First-principles data

Calculations on Al3InS4Se2 (Cm) with HSE yield a volume of 26.3 Å³ per atom.
Calculations on RuPt₅ (Cmmm) with GGA-PBEsol yield a volume of 14.7 Å³ per atom.
Calculations on ZnReO₃ (R3̄) with r²SCAN yield a volume of 10.3 Å³ per atom.
With PET-MAD-S 1.6 (machine-learned potential), we obtain for Ag₃AuTeSe (R3) (+0.8% biaxial strain in the (0001) plane) a volume of 24.5 Å³ per atom.
Calculations on orthorhombic lanthanum scandate (+1.6% biaxial strain in the (001) plane) with LDA yield a volume of 13.0 Å³ per atom. In experiments on unstrained LaScO3 (Pnma), the volume is 13.31 Å³/atom (diffraction).
With GGA-PBEsol, we obtain for GeSi₂ (P2/m) a volume of 20.9 Å³ per atom.
With r²SCAN, we obtain for MgZnCd₃Te₅ (P1) a volume of 33.5 Å³ per atom.
Calculations on Zr2Co2BiSb (P-4m2) (1 + 1 superlattice) with optB88-vdW yield a volume of 19.4 Å³ per atom.